First-principles data

According to DFT-r2SCAN, the (210) surface of SrAuCd in Pnma has a work function Φ of 3.04 eV.
According to DFT-r2SCAN, TbMn2Si2 in I4/mmm has a mean atomic volume of 16.6 Å³ per atom.
According to r2SCAN+rVV10, cubic BiIn27P26 in F-43m has a heat of formation of -0.33 eV per atom.
According to a hydrogen-like model (on r2SCAN's band mass), Cu in an interstitial position (Cu_i) in zinc-blende gallium(III) arsenide (remark: a hydrogen-like estimate) has a donor level below the CBM of 0.01 eV and an energy separation between the deepest defect level and the nearest band edge of 0.01 eV.
According to DFT-PBEsol, the (100) surface of Zr3Si in P42/n has a γ_surf of 2.07 J/m2.
At the DFT-r2SCAN level, tetragonal Ru4Ti3Si in P4/mmm shows a heat of formation of -0.88 eV per atom.
According to DFT-HSE06, triclinic AlSc7La8O24 in P-1 has a mean atomic volume of 13.0 Å³ per atom.
According to DFT-r2SCAN, tetragonal Ni2ScSi2 in I4/mmm has a calculated band gap of 0.00 eV.
At the DFT-r2SCAN level, hexagonal AgLa3SiS7 in P6_3 shows a heat of formation of -1.86 eV per atom.
According to r2SCAN+rVV10, against HSE06's band edges, Ge on As's site in Sm2As4O9 in P-1 (remark: 4f levels left out) has an energy separation between the deepest defect level and the nearest band edge of 1.52 eV, a donor level below the CBM of 3.88 eV and a dopant acceptor ionization energy EA − EV of 1.52 eV.
At the DD-r2SCANH with spin-orbit coupling level, monoclinic Bi2Se3O10 in C2/c shows a calculated band gap of 5.46 eV.
According to DFT-r2SCAN, Hf5Ge3 in I4/mcm has a B0 of 139 GPa.
At the DFT-r2SCAN level, orthorhombic Al6Os in Cmcm shows an RMS Fermi velocity vF,rms of 5.07 10⁵ m/s.
According to the study of a molecule's splitting in DFT (r2SCAN, on a path from the gas that only a learned potential relaxed), the (111) surface of Ta4CN in C2/m (remark: on (111)) has a r2SCAN H2(g) dissociative chemisorption barrier of 0 eV.
At the DFT-r2SCAN level, orthorhombic RuLa2Ba in Pmmn shows a mean atomic volume of 38.8 Å³ per atom.
According to DFT-r2SCAN, Ba6Si2O in P21/c has a largest site-resolved magnetic moment of 0.03 μB and a magnetization of 0.00 T.
At the r2SCAN+rVV10 level, the (1 2 0) surface of orthorhombic RbVO3 (rubidium metavanadate) in Pbcm shows an ionization energy of 6.93 eV.
According to DFT-r2SCAN, the (100) surface of IrS4 in P21/c has a γ_surf of 0.04 J/m2.
According to r2SCAN+U, monoclinic Al16Ni7SrO32 in C2 has a B0 of 202 GPa.
According to DFT-r2SCAN, monoclinic AlMg11Ca in C2/m has a net magnetization of 0.00 μB/atom.
At the DFT-r2SCAN level, a neutral Se vacancy in CsTl3Se2 in C2/m (Se-rich) shows a formation enthalpy of 2.29 eV.
According to DFT-r2SCAN, cubic ReCrTa2 in Fm-3m has a B0 of 245 GPa.
At the DFT-r2SCAN level, a neutral vacant Mn site (VMn) in cubic Pt7Mn in Fm-3m shows a M_tot(with vacancy) − M_tot(pristine) of 6.18 μB.
At the DFT-r2SCAN level, hexagonal Ir2Ba3LiO9 in P6_3/mmc shows a mean atomic volume of 13.8 Å³ per atom. In experiments on it, the volume is 13.80 Å³/atom (diffraction).
At the DFT-HSE06 level, Li2VSiO5 in P4/nmm shows a calculated band gap of 4.02 eV.
At the DFT-r2SCAN level, Sr11Lu24HgO48 in Imm2 shows a volumetric mass density of 8.63 g/cm^3, an energy relative to competing phases of 46 meV atom⁻¹ and a cohesion energy of 6.63 eV per atom.
At the DFT-r2SCAN level, orthorhombic MoVAlO7 in Pnma shows a mean atomic volume of 14.0 Å³ per atom. In experiments on it, the volume is 13.99 Å³/atom (293 K, diffraction).
At the DFT-r2SCAN level, a neutral vacant O site (VO) in rhombohedral PdNiO2 in R-3m (under oxygen-rich conditions) shows a formation enthalpy of 2.61 eV.
At the r2SCAN+rVV10 level, MgZnGe in Pnma shows an elongation of the Wulff polyhedron of 1.14, a Wulff shape flatness of 1.012, a proportion of the equilibrium particle surface occupied by the dominant facet type of 23 %, a mean surface energy of the equilibrium morphology of 0.85 J/m2, a nanoparticle formation energy (size 5 nm) of -0.028 eV per atom and a particle sphericity from the Wulff construction of 0.95.
At the r2SCAN+rVV10 level, triclinic Ho10AsTe11 in P-1 (treated as non-magnetic) shows a volumetric mass density of 7.90 g/cm^3 and a DOS at the Fermi level of 0.324 per eV per atom.
According to DFT-r2SCAN, a neutral vacant Se site (VSe) in rhombohedral Sn3SrCs4Se9 in R3 (under selenium-rich conditions) has a formation enthalpy of 1.37 eV.
At the r2SCAN+rVV10 level, a neutral vacant Se site (VSe) in trigonal MnCuNaSe2 in P3m1 (under selenium-rich conditions) shows a formation enthalpy of 3.42 eV.